When gold tungsten sulfide (Au<sub>2</sub>WS<sub>4</sub>) in P-42m (uniaxially strained by -1.5% along [110]) is calculated with PBE+D3(BJ), the lattice parameter a is 5.697 Å, the unit-cell edge length c is 5.159 Å, the density ρ is 7.004 g/cm3, the average distance from each atom to its closest neighbor is 2.328 Å, the shortest W–neighbor distance in the first coordination shell is 2.271 Å and the maximum first-shell bond length around tungsten is 2.271 Å.
When hafnium titanium nitride (Hf<sub>3</sub>Ti<sub>2</sub>N<sub>5</sub>) in R-3m (uniaxially strained by +2% along [0001]) is calculated with GGA-PBE, the lattice parameter a is 3.124 Å, the unit-cell edge length c is 38.97 Å, the density ρ is 10.61 g/cm3, the average distance from each atom to its closest neighbor is 2.212 Å, the shortest Ti–neighbor distance in the first coordination shell is 2.157 Å and the maximum first-shell bond length around titanium is 2.209 Å.
When Fe1 I1 P1 in Pmn2<sub>1</sub> (uniaxially strained by -1% along [010]) is calculated with GGA-PBEsol, the lattice parameter a is 3.557 Å, the unit-cell edge length c is 5.866 Å, the density ρ is 6.731 g/cm3, the average distance from each atom to its closest neighbor is 2.350 Å and the average lateral strain is 0.253 %.
In experiments on O2 Si1 (amorphous, fused quartz), the density is 2.2 g/cm³ (298 K). We ran GGA-PBE on O2 Si1 in Pna2<sub>1</sub> and found that its lattice parameter a is 5.133 Å, its lattice constant b is 7.111 Å, its unit-cell edge length c is 5.083 Å, its density ρ is 2.151 g/cm3, its average distance from each atom to its closest neighbor is 1.626 Å and its shortest Si–neighbor distance in the first coordination shell is 1.626 Å.
Experiment gives MoTe2 (P21/m) a = 6.32, b = 3.469, c = 13.86 Å (1T' monoclinic, single crystal, 300 K, single-crystal X-ray diffraction, on the paper's own axes) and a density of 7.67 g/cm³ (β, monoclinic). When monoclinic MoTe<sub>2</sub> is calculated with PBE+D3(BJ), the lattice parameter a is 6.335 Å, the lattice constant b is 3.470 Å, the unit-cell edge length c is 13.27 Å, the density ρ is 8.018 g/cm3, the average distance from each atom to its closest neighbor is 2.729 Å and the lattice parameter β (conventional cell) is 94.00 °.
We ran PBE+D3(BJ) on S2 Se4 Sn3 in C2/m (+1% (100) biaxial strain) and found that its lattice parameter a is 13.45 Å, its lattice constant b is 3.820 Å, its unit-cell edge length c is 8.949 Å, its density ρ is 5.486 g/cm3, its average distance from each atom to its closest neighbor is 2.651 Å and its shortest Sn–neighbor distance in the first coordination shell is 2.598 Å.
As measured, Cu (Fm-3m) has a density of 8960 kg/m³ (at STP). We ran LDA on Cu in I4/mmm and found that its lattice parameter a is 2.882 Å, its unit-cell edge length c is 2.649 Å, its density ρ is 9.591 g/cm3 and its average distance from each atom to its closest neighbor is 2.431 Å.
As measured, Cu2S (P43212) has a = 3.996, c = 11.287 Å (diffraction) and a density of 5.93 g/cm³ (tetragonal, quenched high-pressure form, specific gravity). When Cu2S in P43212 is calculated with r²SCAN, the lattice parameter a is 4.060 Å, the unit-cell edge length c is 10.60 Å, the density ρ is 6.053 g/cm3 and the average distance from each atom to its closest neighbor is 2.273 Å.
We ran PBE+D3(BJ) on Mo1 S2 Te2 W1 in P-6m2 (pressurized to 6 GPa) and found that its lattice parameter a is 3.242 Å, its unit-cell edge length c is 12.37 Å, its density ρ is 8.836 g/cm3, its average distance from each atom to its closest neighbor is 2.541 Å, its shortest Mo–neighbor distance in the first coordination shell is 2.663 Å and its maximum first-shell bond length around molybdenum is 2.663 Å.
Experiment gives ZrTe2 (P-3m1) a = 3.956, c = 6.657 Å and a density of 6.38 g/cm³. When zirconium telluride (ZrTe<sub>2</sub>) in P-3m1 is calculated with PBE+D3(BJ), the lattice parameter a is 3.875 Å, the unit-cell edge length c is 6.540 Å, the density ρ is 6.763 g/cm3 and the average distance from each atom to its closest neighbor is 2.887 Å.
When Ba2CdTeS6 in I4/m (at 1.5 GPa) is calculated with GGA-PBEsol, the lattice parameter a is 6.604 Å, the unit-cell edge length c is 11.43 Å, the density ρ is 4.713 g/cm3, the average distance from each atom to its closest neighbor is 2.662 Å, the shortest Te–neighbor distance in the first coordination shell is 2.584 Å and the maximum first-shell bond length around tellurium is 2.662 Å.
We ran PBE+D3(BJ) on In3GaSe3S in P3m1 (-0.8% biaxial strain in the (0001) plane) and found that its lattice parameter a is 3.895 Å, its unit-cell edge length c is 16.39 Å, its density ρ is 5.268 g/cm3, its average distance from each atom to its closest neighbor is 2.578 Å, its shortest S–neighbor distance in the first coordination shell is 2.538 Å and its maximum first-shell bond length around sulfur is 2.538 Å.